DFT results

ZnAsS₃ (C2/m, no. 12) (+1.5% isotropic strain within the (001) plane) was studied in HSE06+D3, where its average volume per atom equals 22 A^3/atom. MgScCu₃Ag (R3m, no. 160) was studied in HSE12s, where its average volume per atom equals 16 A^3/atom. Within r²SCAN, InBSb₂ (P4̄m2, no. 115) (uniaxial strain ∥ [001]: -1.6%) is found to have an average volume per atom of 26 A^3/atom. Au₂CuIn₂Sn (R3m, no. 160) was studied in PET-MAD-S 1.6 (machine-learned potential), where its average volume per atom equals 22 A^3/atom. In experiments on unstrained Ca2SiO4 (P21/c), the volume is 12.24 Å³/atom (diffraction). K2NiF4-type dicalcium silicate (uniaxial strain ∥ [110]: +1.6%) was studied in r2SCAN+D4, where its average volume per atom equals 11 A^3/atom. AuCd₂Ga (R3m, no. 160) was studied in PET-OMAD-S (machine-learned potential), where its average volume per atom equals 21 A^3/atom. Within OFR2, Al2WMo (Fm-3m) is found to have an average volume per atom of 15 A^3/atom. In experiments on RbScO2 (P63/mmc), the volume is 14.63 Å³/atom (diffraction). Within N12, RbScO₂ (I4̄2d, no. 122) is found to have an average volume per atom of 19 A^3/atom. In experiments on As (R-3m), the volume is 21.52 Å³/atom (299 K, diffraction). Within rVV10, gray arsenic (R3̄m, no. 166) is found to have an average volume per atom of 24 A^3/atom. Within PBEsol, In6P5Sb (P3m1) is found to have an average volume per atom of 27 A^3/atom. Within r²SCAN, In₄PSb₃ (R3m, no. 160) is found to have an average volume per atom of 33 A^3/atom. Cd₃ZnS₃Se (P3m1, no. 156) was studied in PET-OMAD-S+D3(BJ) (machine-learned potential), where its average volume per atom equals 23 A^3/atom. Experimentally, Cs2NaAlF6 (R-3m) has a volume of 16.46 Å³/atom (diffraction). Within r²SCAN, Cs2NaAlF6 (Fm-3m) is found to have an average volume per atom of 16 A^3/atom. Pb₃Bi₂Te₆ (R3̄m, no. 166) was studied in SCAN+rVV10, where its average volume per atom equals 34 A^3/atom. Al5Bi3Se3 (Pmm2) was studied in PET-MAD-S 1.6 (machine-learned potential), where its average volume per atom equals 30 A^3/atom. Within SevenNet-l3i5 (machine-learned potential), MgZrIrNi (F4̄3m, no. 216) is found to have an average volume per atom of 16 A^3/atom.